PBEsol run on cubic perovskite europium titanate, at p = 12 GPa (remark: doubtful) finished: near-Fermi-level density of states (DOS, window half-width ≈ 0.2 eV) = 0.691 states/eV per atom, spin polarization ratio near the Fermi energy = 74.03 %
PET-OMat-S (machine-learned potential) run on AlGaIn₆N₈ [P3m1, trigonal] finished: E_form = -0.20 eV atom⁻¹
PET-OMAD-S (machine-learned potential) run on NbLi₇O₆ [R3, rhombohedral], ε_biax = +2% in the (101̄0) plane finished: V/N = 9.4 Å3/atom
SevenNet-l3i5 (machine-learned potential) run on Cu₃Pd₃CoMn [Pmm2, orthorhombic] finished: V/N = 13.7 Å3/atom
PBE run on ThCr2Si2-type TlCo₂S₂ finished: net magnetic moment μ = 0.35 μB per atom; vs experiment: net moment = 0.328 μB/atom (from the saturation magnetisation)
PBEsol run on iron(II) sulfide [P4/nmm, tetragonal], at p = 2 GPa (remark: doubtful) finished: near-Fermi-level density of states (DOS, window half-width ≈ 0.2 eV) = 0.537 states/eV per atom, Fermi-surface average of vF = 3.156 10⁵ m/s
WC run on Dy2CF2 [P-3m1] finished: net magnetic moment μ = 2.00 μB per atom
PBEsol run on Co₆TiMgC₂ [P4/mmm, tetragonal] finished: cell length a = 3.710 Å, unit cell dimension c = 7.456 Å, ρ = 7.278 g cm⁻³, mean NN distance = 2.001 Å, shortest Ti–neighbor distance in the first coordination shell = 2.552 Å, largest Ti–ligand distance in the first coordination shell = 2.623 Å